MgPtAg [C2/m] / r²SCAN / mean atomic volume 16.3 Å³ per atom
PbK2RbCl5 [Immm] / r2SCAN+rVV10 / mean atomic volume 34.7 Å³ per atom
MgPd3As [C2/m] / r²SCAN / mean atomic volume 15.6 Å³ per atom
Ga5InBa5 [P-6m2] / r²SCAN / mean atomic volume 32.4 Å³ per atom
Al3RuSc3Ge2 [P-62m] / r²SCAN / mean atomic volume 17.4 Å³ per atom
Ca3Rb4H10 [I4/mmm] / r²SCAN / mean atomic volume 19.6 Å³ per atom
Ti4N3 [I4/mmm] / r²SCAN / mean atomic volume 10.8 Å³ per atom
CH5ClNO3PZn [P2_1/c] / r2SCAN+rVV10 / mean atomic volume 10.8 Å³ per atom; vs expt.: volume 11.09 Å³/atom (diffraction)
Ag(HF2)2F2 [C2/m] / r2SCAN+rVV10 / mean atomic volume 11.3 Å³ per atom
NpRhAlO6 [P4_2nm] / r2SCAN+U / mean atomic volume 11.1 Å³ per atom
AlY6Te5 [C2/m] / r2SCAN+rVV10 / mean atomic volume 28.9 Å³ per atom
C16H12Cl2N2S3 [C2/c] / r2SCAN+rVV10 / mean atomic volume 11.8 Å³ per atom